C14 Cr2Ti (space group P6_3/mmc) | RPBE | magnetic moment per atom 0.00 μB/atom
chalcostibite copper antimony disulfide | PBEsol (remark: without LO-TO splitting) | maximum zone-center phonon frequency (no LO-TO splitting) 343 cm^-1 [lab value: CuSbS2 (orthorhombic chalcostibite, Pnma): highest zone-centre phonon 332 cm⁻¹ (film, Raman spectroscopy)]
rock salt silver bromide | BLYP | isotropic modulus of rigidity 7.06 GPa | E (polycrystalline average) 19.7 GPa | orientation-averaged Poisson's ratio 0.395 | elastic stiffness coefficient c11 37.9 GPa | elastic stiffness coefficient c12 27.9 GPa | elastic stiffness coefficient c13 27.9 GPa [lab value: shear modulus 8.8 GPa, Young's modulus 25.3 GPa, Poisson's ratio 0.398 (rock salt, 298 K, Hill average of single-crystal constants, ultrasonic pulse), C11 56.3 GPa (cubic, single crystal, 298 K), C12 32.7 GPa (NaCl type, single crystal, 300 K)]
vacancy-ordered double perovskite Rb2TeBr6 (space group Fm-3m) | optB88-vdW | ΔHf -1.10 eV/atom
cubic potassium tetracyanozincate (space group Fd-3m) | r²SCAN+rVV10 | theoretical minimum direct energy gap 6.57 eV
cotunnite (lead chloride) | r2SCAN | theoretical Eg 4.31 eV [lab value: band gap 4.86 eV (probably a direct gap, at an unstated temperature, from optical spectra, on microcrystals embedded in NaCl)]
zinc blende boron arsenide | HSE06+D3 | lattice constant a 4.724 Å [lab value: a = 4.777 Å]
HgIn2Te4 (space group I-42m) | r²SCAN+D4 | ΔHf -0.39 eV/atom
rutile FeF2 (space group P42/mnm) | HSE06+D3 (remark: D3 may have made this false; in its own antiferromagnetic order) | magnetic moment per atom 0.00 μB/atom [lab value: FeF2 (amorphous): saturation moment per atom 1.3 μB (film, approximate; saturated at high field, below 21 K, magnetization)]
tetragonal CuTlSe2 (space group I-42d) | r2SCAN | lattice constant a 5.890 Å | unit-cell parameter c 11.838 Å [lab value: a = 5.844, c = 11.65 Å (chalcopyrite, 298 K, low-temperature form)]
α-molybdenum trioxide | PBE0 (remark: it relaxed far from the starting structure) | ΔHf -1.86 eV/atom [lab value: formation enthalpy -745 kJ/mol (orthorhombic, 298 K)]
olivine-type Mg2GeSe4 | r²SCANh | cell volume per atom 23.9 A^3/atom
NaInSe2 (space group R-3m) | B3LYP | cell volume per atom 25.3 A^3/atom [lab value: volume 23.79 Å³/atom (diffraction)]
lacunar spinel V4AlS8 (space group F-43m) | PBE | ΔHf -0.99 eV/atom
bcc vanadium | LDA | elastic stiffness coefficient c33 315 GPa | elastic stiffness coefficient c44 11.4 GPa | elastic stiffness coefficient c66 11.4 GPa [lab value: C44 42.6 GPa (bcc, 298 K)]
Heusler SnMnRh2 | r2SCAN | cell volume per atom 15.3 A^3/atom [lab value: volume 15.20 Å³/atom (diffraction)]
Ba3Gd2P4S16 (space group Pbcn) | vdW-DF2 | μ_spin(Gd) 6.88 Bohr magnetons
NaTl-type InLi | B3LYP | elastic stiffness coefficient c33 34.9 GPa | elastic stiffness coefficient c44 24.6 GPa | elastic stiffness coefficient c66 24.6 GPa [lab value: C44 26.66 GPa (single crystal, 293 K, ultrasonic)]
Nd3Ni13B2 (space group P6/mmm) | MS2 (remark: in its own antiferromagnetic order; 4f moments left out) | magnetic moment per atom 0.00 μB/atom [lab value: Nd3Ni13B2 (phase not stated): saturation moment per atom 0.381 μB (4.2 K, at 9 T)]
monoclinic potassium tungstate (space group C2/m) | B3LYP | cell volume per atom 19.3 A^3/atom [lab value: volume 18.36 Å³/atom (diffraction)]
Tl3TaS4 (space group I-43m) | PBEsol | ΔHf -0.63 eV/atom
olivine cobalt orthosilicate | PBE0 | ΔHf -2.13 eV/atom [lab value: formation enthalpy -1408 kJ/mol (298 K)]
uvarovite garnet Cr2Ca3Si3O12 | r²SCANh | isotropic modulus of rigidity 98.7 GPa | E (polycrystalline average) 247 GPa | orientation-averaged Poisson's ratio 0.251 | elastic stiffness coefficient c11 320 GPa | elastic stiffness coefficient c12 88.6 GPa | elastic stiffness coefficient c13 88.6 GPa [lab value: shear modulus 92 GPa (uvarovite, garnet, single crystal, 298 K), C11 304 GPa (uvarovite, garnet, single crystal, 298 K), C12 91 GPa (uvarovite, garnet, single crystal, 298 K)]
D023 zirconium trialuminide | revPBE | ΔHf -0.48 eV/atom [lab value: formation enthalpy -206.4 kJ/mol (D023 tetragonal (tI16), 298 K, solution calorimetry in liquid Al)]